Computed values

RuNi₃Ge₄ (space group Pm, #6)
functional: DFT-r2SCAN
atomic volume: 14 Å3/atom

Fe8Al2Si (space group R-3m)
functional: DFT-r2SCAN
atomic volume: 12 Å3/atom

Ti3RuO8 (space group Immm)
functional: r2SCAN+rVV10
atomic volume: 10 Å3/atom

CuGeSbSe (space group R3m, #160)
functional: DFT-r2SCAN
atomic volume: 24 Å3/atom

Pt₄SrAs₆ (space group C2/c, #15)
functional: r2SCAN+rVV10
atomic volume: 20 Å3/atom

Pb₂Ti₆O (space group P-3m1, #164)
functional: DFT-r2SCAN
atomic volume: 17 Å3/atom

AlGeTe (space group R-3m)
functional: r2SCAN+rVV10
atomic volume: 28 Å3/atom

AuPd₁₅La₁₆Sb₃₂ (space group I-42m, #121)
functional: r2SCAN+rVV10
atomic volume: 26 Å3/atom

MgFe₂O₉P₂ (space group Pnma, #62)
functional: r2SCAN+U
atomic volume: 11 Å3/atom

Ga₈Te₁₂S₃ (space group C2/c, #15)
functional: r2SCAN+rVV10
atomic volume: 28 Å3/atom

In₇Ag₁₆SbB₈S₃₂ (space group I-4, #82)
functional: HSEsol
atomic volume: 20 Å3/atom

BiSnTi₆ (space group Amm2, #38)
functional: DFT-r2SCAN
atomic volume: 19 Å3/atom

HfO2 (space group Pca21)
functional: DFT-r2SCAN
atomic volume: 11 Å3/atom
expt.: HfO2 (P21/c): volume = 11.53 Å³/atom (diffraction)

Nb₂SnZnO₈ (space group P2, #3)
functional: DFT-r2SCAN
atomic volume: 11 Å3/atom

defect chalcopyrite zinc gallium telluride (space group I-4, #82)
functional: r2SCAN+rVV10
atomic volume: 30 Å3/atom

(SeBrF5)(SeF6)11 (space group P1)
functional: optB86b-vdW
atomic volume: 14 Å3/atom

Pd₃₂Fe₃₁P (space group I4/mmm, #139)
functional: DFT-r2SCAN
atomic volume: 14 Å3/atom

La₃₂SiN₃₁ (space group Pm-3m, #221)
functional: DFT-r2SCAN
atomic volume: 19 Å3/atom

Bi7SnRu16O48 (space group Cm)
functional: DFT-r2SCAN
atomic volume: 12 Å3/atom

potassium metatitanate (space group Cmcm, #63)
functional: r2SCAN+rVV10
atomic volume: 16 Å3/atom

SnGa₂₆N₂₇ (space group Fm-3m, #225)
functional: r2SCANh
atomic volume: 9 Å3/atom

D019 Fe3Ge (space group P63/mmc)
functional: DFT-r2SCAN
atomic volume: 12 Å3/atom
expt.: volume = 12.21 Å³/atom (diffraction)

LaY3In4(AsO4)8 (space group I-42m)
functional: B3LYP
atomic volume: 13 Å3/atom

CoLaSbO (space group P4/nmm, #129)
functional: DFT-r2SCAN
atomic volume: 20 Å3/atom

Pb3Fe10SnO20 (space group C2/m)
functional: r2SCAN+U
atomic volume: 14 Å3/atom

InBiSe₃ (space group R3m, #160)
functional: vdW-DF3-opt2
atomic volume: 27 Å3/atom

Zr₂₃MnN₁₂ (space group Pmm2, #25)
functional: DFT-r2SCAN
atomic volume: 16 Å3/atom

Al₆CoGe₂ (space group P-62m, #189)
functional: DFT-r2SCAN
atomic volume: 16 Å3/atom

YMgNi2Sn2 (space group P-3m1)
functional: DFT-PBEsol
atomic volume: 19 Å3/atom

PbGe2I6 (space group R-3m)
functional: r2SCAN+rVV10
atomic volume: 38 Å3/atom

SnRbTe₂ (space group I4/mcm, #140)
functional: DFT-r2SCAN
atomic volume: 38 Å3/atom

Cu₇Ge₃ (space group C2/m, #12)
functional: DFT-r2SCAN
atomic volume: 13 Å3/atom